{"compound": "GaFrSSe", "space_group": "P-1", "system": "(100) surface plane, film 11.1 angstroms in thickness", "method": "r2SCAN", "electron affinity χ [eV]": 2.56}
{"compound": "Ga2CuSc2", "space_group": "P4/mbm", "system": "Sc_Ga× center, 30-atom cell, μ_i = μ_i(pure element)", "method": "BEEF-vdW", "remark": "doubtful: it includes the strain energy of another functional's geometry", "formation energy [eV]": 1.72}
{"compound": "MoNaF6", "space_group": "Fm-3m", "system": "(001) surface plane, film 4.2 angstroms in thickness", "method": "r2SCAN", "electron affinity χ [eV]": 5.33}
{"compound": "Cd6S2Se3Te", "space_group": "P3m1", "method": "MS-PBEl", "theoretical energy separation between the highest filled and lowest empty states [eV]": 0.180}
{"compound": "Fe2RuCaBa2O9", "space_group": "P-3m1", "method": "SevenNet-0 (machine-learned potential)", "remark": "doubtful: the cell and its end members may not have kept one structure", "ΔH_mix relative to Ba3RuFe2O9 (P-3m1) and Ca3RuFe2O9 (P-3m1) [meV atom⁻¹]": 9.939}
{"compound": "Ga2BaGe2", "space_group": "I4/mmm", "system": "(100) surface plane, film 13.4 angstroms in thickness", "method": "HSE06", "E_vac − E_F [eV]": 3.83}
{"compound": "Mn2NbZr", "space_group": "P4/mmm", "system": "(110) surface plane, film 4.3 angstroms in thickness", "method": "MACE-MPA-0 (machine-learned potential)", "surface energy γ [J/m^2]": 1.76}
{"compound": "Pd2Ge3", "space_group": "Pnma", "method": "r2SCAN-L", "remark": "doubtful: it includes the strain energy of another functional's geometry", "heat of formation [eV per atom]": -0.22}
{"compound": "Cu2ZnGeTe4", "space_group": "I-42m", "method": "PBE0", "theoretical energy separation between the highest filled and lowest empty states [eV]": 1.169}
{"compound": "Y4Ga2Sn3Ge", "space_group": "Cm", "method": "r2SCAN", "transverse sound velocity v_t of the polycrystalline aggregate [km s⁻¹]": 2.333, "Θ_D (elastic) [K]": 266.6}
{"compound": "In2CuPd5", "space_group": "Pbam", "system": "V_Pd× center (site 3 of 3), 32-atom cell, μ_i = μ_i(pure element)", "method": "r2SCAN+SOC", "remark": "doubtful: it includes the strain energy of another functional's geometry", "formation energy [eV]": 1.37}
{"compound": "BSe", "space_group": "Fmm2", "method": "HISS", "theoretical minimum vertical band gap [eV]": 4.550, "orientationally averaged effective hole mass (harmonic average) [mₑ]": 0.683}
{"compound": "monoclinic Ga2S3", "space_group": "Cc", "system": "As substituting for S (site 1 of 3), 1 in 24", "method": "HSE06", "theoretical widest band gap in the vicinity of the Fermi level [eV]": 1.419, "theoretical energy separation between the highest filled and lowest empty states [eV]": 1.200, "total spin magnetic moment of the cell [μ_B]": 1, "maximum local spin moment [μ_B]": 0.431, "measured": "undoped Ga2S3 (monoclinic, Cc): band gap = 3.05 eV (single crystal, 300 K, thermoreflectance)"}
{"compound": "CoRhRu", "space_group": "P3m1", "system": "Rh_Ru× center, 27-atom cell, μ_i = μ_i(pure element)", "method": "PET-OMat-S (machine-learned potential)", "formation energy [eV]": -0.19}
{"compound": "Pt4Co3W2", "space_group": "C2/m", "method": "HSE12", "theoretical band gap E_g [eV]": 0.00}
{"compound": "ThAsS", "space_group": "P4/nmm", "system": "(100) surface plane, film 4.0 angstroms in thickness", "method": "r2SCAN+SOC", "E_vac − E_F [eV]": 4.82}
{"compound": "VZr2Si2", "space_group": "P4/mbm", "system": "(100) surface plane, film 9.9 angstroms in thickness", "method": "SOGGA", "net magnetization [μB per atom]": 0.36}
{"compound": "CuAgLa2", "space_group": "Pmc21", "method": "MACE-MPA-0 (machine-learned potential)", "bulk modulus [GPa]": 46}
{"compound": "Y5Si3", "space_group": "P63/mcm", "system": "Sb substituting for Si, 1 in 12", "method": "HSE06", "DOS near E_F (about ±0.4 eV) [states/eV per atom]": 0.449}
{"compound": "GaNi2Ca", "space_group": "P63/mmc", "system": "(10-10) surface plane, film 10.6 angstroms in thickness", "method": "r2SCAN", "remark": "doubtful", "DOS near E_F (about ±0.2 eV) [states/eV per atom]": 0.790}
{"compound": "Cd5S3Se2", "space_group": "Immm", "system": "V_S× center (site 1 of 2), 30-atom cell, μ_i = μ_i(pure element)", "method": "PBEsol", "formation energy [eV]": 2.01}
{"compound": "Ga2AsSb", "space_group": "Pmn21", "system": "(100) surface plane, film 10.4 angstroms in thickness", "method": "HSE06", "electron affinity χ [eV]": 3.88}
{"compound": "3R-silver nickelate", "space_group": "R-3m", "method": "PBEsol", "remark": "doubtful: it relaxed to a cell whose proportions differ from the given one's by over 8%", "cell volume per atom [Å3/atom]": 11.1, "measured": "volume = 11.45 Å³/atom (diffraction)"}
{"compound": "Al3FeZr3Si2", "space_group": "P-62m", "system": "(10-10) surface plane, film 17.1 angstroms in thickness", "method": "HSE06", "DOS near E_F (about ±0.2 eV) [states/eV per atom]": 0.334}